First-principles data

Formula  Space group  expt.  Method  Remark  Result
Ca2V3O8 (calcium vanadium oxide)  C2/m, monoclinic  -  Boltzmann equation in the hybrid HSE06  without scattering by spins, k-mesh untested  lattice thermal conductivity anisotropy ratio κ_max/κ_min at 300 K (BTE, HSE06) 1.21; smallest eigenvalue of κ_lat (HSE06, phonon BTE, T = 300 K) 4.73 W m-1 K-1; directionally averaged HSE06 κ_L at 300 K 5.13 W m-1 K-1
KUO3  Pm-3m  -  Boltzmann equation in the hybrid HSE06  without scattering by spins  lattice thermal conductivity anisotropy ratio κ_max/κ_min at 300 K (BTE, HSE06) 1.00; smallest eigenvalue of κ_lat (HSE06, phonon BTE, T = 300 K) 6.60 W m-1 K-1; directionally averaged HSE06 κ_L at 300 K 6.6 W m-1 K-1
MgMnO3  R-3  -  Boltzmann equation in the hybrid HSE06  without scattering by spins  lattice thermal conductivity anisotropy ratio κ_max/κ_min at 300 K (BTE, HSE06) 1.40; HSE06 lattice thermal conductivity along the least conductive direction at 300 K 16.74 W m-1 K-1; direction-averaged lattice thermal conductivity κ_lat at 300 K from the HSE06 phonon BTE 21.26 W m-1 K-1
Sn3Te4 (tin telluride)  R-3m, rhombohedral  -  Boltzmann equation in the hybrid HSE06+D3  without scattering by electrons; metallic, and in good metals electrons carry most of the heat; the lattice part leaves out scattering by electrons, so may be too high  lattice thermal conductivity anisotropy ratio κ_max/κ_min at 300 K (BTE, HSE06) 2.12; smallest eigenvalue of κ_lat (HSE06, phonon BTE, T = 300 K) 1.20 W m-1 K-1; direction-averaged lattice thermal conductivity κ_lat at 300 K from the HSE06 phonon BTE 2.09 W m-1 K-1; average lattice thermal conductivity at 300 K for a grain size of 50 nm (HSE06) 1.5 W m-1 K-1
CdGa4As4S  R3m, rhombohedral  -  Boltzmann equation in the hybrid HSE06  -  lattice thermal conductivity anisotropy ratio κ_max/κ_min at 300 K (BTE, HSE06) 1.98; smallest eigenvalue of κ_lat (HSE06, phonon BTE, T = 300 K) 10.29 W m-1 K-1; mode-averaged phonon linewidth normalized by frequency at 300 K with the HSE06 hybrid functional 0.7 %; direction-averaged lattice thermal conductivity κ_lat at 300 K from the HSE06 phonon BTE 16.98 W m-1 K-1
ScV2O6 (scandium vanadium oxide)  Cm, monoclinic  -  Boltzmann equation in the hybrid HSE06  without scattering by spins  lattice thermal conductivity anisotropy ratio κ_max/κ_min at 300 K (BTE, HSE06) 2.02; smallest eigenvalue of κ_lat (HSE06, phonon BTE, T = 300 K) 1.76 W m-1 K-1; direction-averaged lattice thermal conductivity κ_lat at 300 K from the HSE06 phonon BTE 2.79 W m-1 K-1; average lattice thermal conductivity at 300 K for a grain size of 50 nm (HSE06) 2.3 W m-1 K-1
Cu3Nb2O8 (copper niobium oxide)  P-1, triclinic  thermal conductivity 6.1 W/(m K) (polycrystal, 95% dense, 295 K, xenon flash)  Boltzmann equation in the hybrid HSE06  without scattering by spins  lattice thermal conductivity anisotropy ratio κ_max/κ_min at 300 K (BTE, HSE06) 2.79; smallest eigenvalue of κ_lat (HSE06, phonon BTE, T = 300 K) 3.21 W m-1 K-1; directionally averaged HSE06 κ_L at 300 K 6.59 W m-1 K-1
Ca2Ru3O8 (calcium ruthenium oxide)  C2/m, monoclinic  -  Boltzmann equation in the hybrid HSE06  without scattering by spins, k-mesh untested  lattice thermal conductivity anisotropy ratio κ_max/κ_min at 300 K (BTE, HSE06) 2.06; smallest eigenvalue of κ_lat (HSE06, phonon BTE, T = 300 K) 7.74 W m-1 K-1; directionally averaged HSE06 κ_L at 300 K 11.6 W m-1 K-1
Tm3Au3Sb4  I-43d  -  Boltzmann equation in the hybrid HSE06  -  lattice thermal conductivity anisotropy ratio κ_max/κ_min at 300 K (BTE, HSE06) 1.00; smallest eigenvalue of κ_lat (HSE06, phonon BTE, T = 300 K) 1.29 W m-1 K-1; mode-averaged phonon linewidth normalized by frequency at 300 K with the HSE06 hybrid functional 1.5 %; direction-averaged lattice thermal conductivity κ_lat at 300 K from the HSE06 phonon BTE 1.29 W m-1 K-1
BaCrTeO6  C2, monoclinic  -  Boltzmann equation in the hybrid HSE06  without scattering by spins  lattice thermal conductivity anisotropy ratio κ_max/κ_min at 300 K (BTE, HSE06) 1.68; smallest eigenvalue of κ_lat (HSE06, phonon BTE, T = 300 K) 2.07 W m-1 K-1; directionally averaged HSE06 κ_L at 300 K 3.01 W m-1 K-1
MgZn4Te5 (magnesium zinc telluride)  P3m1, trigonal  -  Boltzmann equation in the hybrid HSE06  -  lattice thermal conductivity anisotropy ratio κ_max/κ_min at 300 K (BTE, HSE06) 1.57; smallest eigenvalue of κ_lat (HSE06, phonon BTE, T = 300 K) 7.40 W m-1 K-1; mode-averaged relative phonon linewidth ⟨Γ/ω⟩ (HSE06 + BTE, 300 K) 1.00 %; directionally averaged HSE06 κ_L at 300 K 10.2 W m-1 K-1
BiTeSe  C2/m  -  Boltzmann equation in the hybrid HSE06+D3  without scattering by electrons  lattice thermal conductivity anisotropy ratio κ_max/κ_min at 300 K (BTE, HSE06) 4.64; smallest eigenvalue of κ_lat (HSE06, phonon BTE, T = 300 K) 0.84 W m-1 K-1; directionally averaged HSE06 κ_L at 300 K 2.21 W m-1 K-1
Mg2CdSe3 (magnesium cadmium selenide)  Cc, monoclinic  -  Boltzmann equation in the hybrid HSE06  -  lattice thermal conductivity anisotropy ratio κ_max/κ_min at 300 K (BTE, HSE06) 1.19; smallest eigenvalue of κ_lat (HSE06, phonon BTE, T = 300 K) 5.68 W m-1 K-1; mode-averaged relative phonon linewidth ⟨Γ/ω⟩ (HSE06 + BTE, 300 K) 0.90 %; directionally averaged HSE06 κ_L at 300 K 6.15 W m-1 K-1
In2SnSe (indium tin selenide)  I-42d, tetragonal  -  Boltzmann equation in the hybrid HSE06  without scattering by electrons, k-mesh untested  lattice thermal conductivity anisotropy ratio κ_max/κ_min at 300 K (BTE, HSE06) 1.08; smallest eigenvalue of κ_lat (HSE06, phonon BTE, T = 300 K) 3.64 W m-1 K-1; directionally averaged HSE06 κ_L at 300 K 3.83 W m-1 K-1
CrVMoO7 (chromium vanadium molybdenum oxide)  P-1, triclinic  -  Boltzmann equation in the hybrid HSE06  without scattering by spins  lattice thermal conductivity anisotropy ratio κ_max/κ_min at 300 K (BTE, HSE06) 1.52; smallest eigenvalue of κ_lat (HSE06, phonon BTE, T = 300 K) 2.92 W m-1 K-1; directionally averaged HSE06 κ_L at 300 K 3.55 W m-1 K-1
NiGeO3  R-3, rhombohedral  -  Boltzmann equation in the hybrid HSE06  without scattering by spins  lattice thermal conductivity anisotropy ratio κ_max/κ_min at 300 K (BTE, HSE06) 1.13; smallest eigenvalue of κ_lat (HSE06, phonon BTE, T = 300 K) 15.58 W m-1 K-1; directionally averaged HSE06 κ_L at 300 K 16.9 W m-1 K-1